Computed values

## Ba3Ag3Zn (Cmcm)
r2SCAN meta-GGA results
D_calc: 5.96 g cm⁻³
energy relative to competing phases: 46 meV atom⁻¹
energy of cohesion: 2.54 eV atom⁻¹
DOS at the Fermi level: 0.63 per eV per atom

## orthorhombic Rb2Te3 (Pnma), temperature: 300
HSE06 hybrid DFT results
largest eigenvalue of the κ_l tensor at 300 K (HSE06 + BTE): 0.35 W m-1 K-1
HSE06-BTE average κ_lat at 300 K with no isotope scattering: 0.31 W m-1 K-1
HSE06-BTE ratio of four-phonon to total scattering for heat-conducting modes at T = 300 K: 16.3 %
MFP below which phonons contribute 50% of κ_lat at 300 K (HSE06, BTE): 5.5 nm
lattice thermal conductivity along the a axis at 300 K from the Boltzmann transport equation with HSE06: 0.35 W m-1 K-1
bb component of the lattice thermal conductivity tensor at 300 K (BTE with HSE06 force constants): 0.34 W m-1 K-1

## NbCoSi (Pnma)
r2SCAN meta-GGA results
D_calc: 7.55 g cm⁻³
energy relative to competing phases: -91 meV atom⁻¹
energy of cohesion: 5.97 eV atom⁻¹
DOS at the Fermi level: 0.25 per eV per atom

## diamond-cubic Ge (Fd-3m)
HSE06 hybrid DFT results
theoretical bandgap: 0.77 eV

## CrB-type CoY (Cmcm)
r2SCAN meta-GGA results
theoretical bandgap: 0.00 eV

## NbWB (Cmcm)
r2SCAN meta-GGA results
net magnetization: 0.00 μB per atom

## rhombohedral MnCaF6 (R-3)
r²SCAN+U results
D_calc: 3.13 g cm⁻³
energy relative to competing phases: -39 meV atom⁻¹
experiment: density = 3.07 g/cm³ (LiSbF6 type, powder, X-ray density)

## tetragonal Sc4GeS3 (I4/mmm)
r2SCAN meta-GGA results
r2SCAN resistivity of a square wire of width 8 nm at 300 K, including any spin-orbit correction: 35.4 μΩ cm
electron Drude lifetime τ_D at T = 300 K from r2SCAN, with spin–orbit correction if any: 10.6 fs
phonon contribution to the resistivity at 77 K from Ziman's formula with the r2SCAN functional and any spin-orbit coupling (SOC) correction: 2.43 μΩ cm
r²SCAN intraband plasma frequency with spin-orbit coupling correction, if any: 4.59 eV
temperature coefficient of the phonon-limited resistivity at 300 K (r2SCAN, with any spin-orbit correction): 0.383 % per K
ρ_max/ρ_min over directions (r2SCAN, SOC-corrected where applicable): 1.03

## monoclinic GaMg3Sr (P2_1/m)
r2SCAN meta-GGA results
cell volume per atom: 26.3 Å³ per atom

## orthorhombic Y3Gd5O12 (I2_12_12_1)
derived from displacements and Berry phases for the dielectric response (r²SCAN) results
average frequency of the IR-active modes: 295 cm-1

## Lu2Si2O7 (C2/m)
G0W0 from r²SCAN (with r²SCAN's spin-orbit coupling added) results
theoretical minimum direct band gap (G0W0+SOC): 7.50 eV
theoretical difference between the direct and fundamental band gaps (G0W0+SOC): 0.00 eV

## tetragonal Ir2V (I4_1/amd)
r2SCAN meta-GGA results
D_calc: 17.43 g cm⁻³
energy relative to competing phases: 35 meV atom⁻¹
energy of cohesion: 6.84 eV atom⁻¹
DOS at the Fermi level: 0.65 per eV per atom

## tetragonal InZn2NaTe4 (I-4)
HSE06 hybrid DFT results
theoretical E_g^dir: 1.50 eV
bandgap calculated with spin–orbit coupling (SOC): 1.22 eV
D_calc: 4.88 g cm⁻³
energy relative to competing phases: 42 meV atom⁻¹

## rhombohedral Nb2Sr3O8(10-11) surface (R-3m)
r²SCAN+rVV10 results
E_vac − E_VBM: 5.22 eV

## tetragonal CoNiLiF6 (P4_2nm)
r²SCAN+U, with PBEsol+U's ε∞ results
maximum thickness-extensional electromechanical coupling k_t²: 0.2 %
maximum longitudinal piezoelectric voltage coefficient: 13.9 mV m/N
maximum energy harvesting figure of merit e31,f²/ε: 0.0 GPa
max. thickness-shear k²: 0.0 %

## orthorhombic Au3LaSi2 (Cmcm)
r2SCAN meta-GGA results
second-largest principal plasma energy ħω_p as a fraction of the largest: 0.88
total solar absorptance of a smooth, flat surface: 41 %
daylight transmittance at a film thickness of 10 nm: 25 %
plasmonic quality factor −ε_1/ε_2 at 633 nm: 0.00
reflectance R at λ = 633 nm: 53 %
reflectance difference between polarizations at 633 nm: 11 points

## tetragonal BiPbO2I (I4mm)
HSE06+D3 results
theoretical bandgap: 2.54 eV
experiment: BiPbO2I (tetragonal, I4/mmm): band gap = 1.92 eV (powder, UV-Vis diffuse reflectance)

## hexagonal AlTiHf(11-24) surface (P6_3/mmc)
GGA-PBEsol results
surface formation energy: 2.06 J m⁻²

## strontium vanadate fluorapatite (V3Sr5O12F), (10-11) surface plane
r2SCAN meta-GGA results
surface formation energy: 0.76 J m⁻²

## orthorhombic LaPS(001) surface (Pnma)
r2SCAN meta-GGA results
E_vac − E_VBM: 5.10 eV

## monoclinic Ga2Se5 (C2/m)
r²SCAN with independent particles and HSE06's gap, at long wavelengths results
independent-particle birefringence Δn in the long-wavelength limit: 0.900
zero-frequency IPA refractive index n(0): 3.16

## tetragonal Zn3Rh2 (I4/mmm), spin-orbit: if heavy
r²SCAN with the coupling to phonons results
γ (r2SCAN, with SOC correction if any): 4.78 mJ/(mol K²)

## cubic NbTl3S4 (I-43m)
r2SCAN meta-GGA results
formation energy per atom: -0.80 eV atom⁻¹

## monoclinic NiTeO4 (P2_1/c)
Boltzmann equation in r²SCAN+U results
κ_C/(κ_P + κ_C) at T = 300 K (r2SCAN+U phonon BTE): 1.14 %
r2SCAN+U average phonon linewidth-to-frequency ratio at 300 K: 0.9 %

## Cs3Er5P6S24 (Cc)
HSEsol, of the electrons alone, at long wavelengths results
Δn: 0.093
refractive index: 2.016

## monoclinic SnMn2CaO6 (P2_1)
r²SCAN+U results
formation energy per atom: -2.22 eV atom⁻¹

## orthorhombic KCsSe3 (Cmc2_1), bands: hse06, direction: fastest, kelvin: 300, field: 100, length: 50, screening: 0.11
ensemble Monte Carlo (on r²SCAN's valleys corrected by HSE06, with an input set by hand) results
remark: with an input chosen by hand
MC-simulated electron mobility μ_n along the applied field: 47 cm² V⁻¹ s⁻¹

## monoclinic Bi2Au2Ba (P2_1/m)
r2SCAN meta-GGA results
formation energy per atom: -0.57 eV atom⁻¹

## C16 NiZr2 (I4/mcm)
r2SCAN meta-GGA results
second-largest principal plasma energy ħω_p as a fraction of the largest: 1
total solar absorptance of a smooth, flat surface: 34 %
daylight transmittance at a film thickness of 200 nm: 0.00 %
plasmonic quality factor −ε_1/ε_2 at 555 nm: 0.44
reflectance R at λ = 555 nm: 62 %
reflectance difference between polarizations at 555 nm: 11 points

## orthorhombic AlTi8 (Cmcm)
r2SCAN meta-GGA results
net magnetization: 0.00 μB per atom

## Mg2ZnS3 (Cc)
an independent-particle absorption spectrum (r²SCAN+rVV10, shifted to G0W0's gap) results
theoretical optical absorption edge minus bandgap: 0.02 eV

## trigonal Sc6O(2-1-11) surface (P-31m)
r2SCAN meta-GGA results
work function: 3.26 eV